Hg$_3$SbAs$_2$P$_3$ (space group P31m) | HSE06+D3(BJ) | theoretical bandgap energy 0.00 eV
MoReSi (space group P-62m) | DFT-PBEsol | average volume per atom 13.9 Å3/atom
ZrMn$_2$O$_6$ (space group P-31m), P = 10 GPa | DFT-r2SCAN (remark: not the ground state) | average volume per atom 9.9 Å3/atom
RuPtCuAl (space group Pmmm) | DFT-PBEsol | bulk modulus 225 GPa
TiZrGe$_2$Si$_2$ (space group F222) | DFT-PBEsol | ΔH$_f$ -0.58 eV/atom
CsRbIn$_2$I$_4$ (space group C2) | DFT-PBEsol (remark: doubtful) | electron effective mass m* 0.42 m_0
ScAlGe (space group P-62m) | DFT (LDA) | density of electronic states g(E) within roughly 0.2 eV on either side of the Fermi level 0.432 states/eV per atom
Al4O4I3Br (space group Cm), on the lattice of Sc4O4I3Br | DD-r2SCANH+SOC | theoretical direct band gap 3.782 eV
SrAg$_2$SiSe$_4$ (space group I-42m) | DFT-HSE06 | average volume per atom 25.3 Å3/atom
Y$_2$Ga$_3$N$_5$ (space group Imm2) | DFT-HSE06 | average volume per atom 12.7 Å3/atom
Ba$_2$SCl$_2$ (space group P-3m1) | DFT (LDA) (remark: doubtful) | orientationally averaged effective hole mass (harmonic average) 2.427 m_0
NaCl-type scandium monoselenide, -1% isotropic strain within the (001) plane | LAK | average volume per atom 20.7 Å3/atom [observed: unstrained ScSe (Fm-3m): volume 20.09 Å³/atom (diffraction)]
CsK$_2$Ag$_3$Sb$_2$ (space group R-3m) | DFT-PBEsol (remark: doubtful) | relative permittivity ε$_r$ (electronic contribution, averaged over directions) 9.070 | polarization-averaged long-wavelength refractive index 3.012
wurtzite indium arsenide (space group P6$_3$mc), +1% [11-20] uniaxial strain | GFN1-xTB (tight binding) (remark: without LO-TO splitting) | highest phonon wavenumber at q = 0 (without LO–TO splitting) 231 cm^-1 [observed: InAs (P63mc): highest zone-centre phonon 217.2 cm⁻¹ (nanostructure, 78 K, Raman scattering)]
NbTi$_3$C$_2$ (space group Pm) | PET-OMat-S (machine-learned potential) (remark: without LO-TO splitting) | highest phonon wavenumber at q = 0 (without LO–TO splitting) 681 cm^-1
Cu$_2$SiTeS$_2$ (space group Cc) | PET-OMat-S (machine-learned potential) | v$_t$ (polycrystal) 2.454 km s⁻¹ | θ$_D$ from the mean sound velocity 299.2 K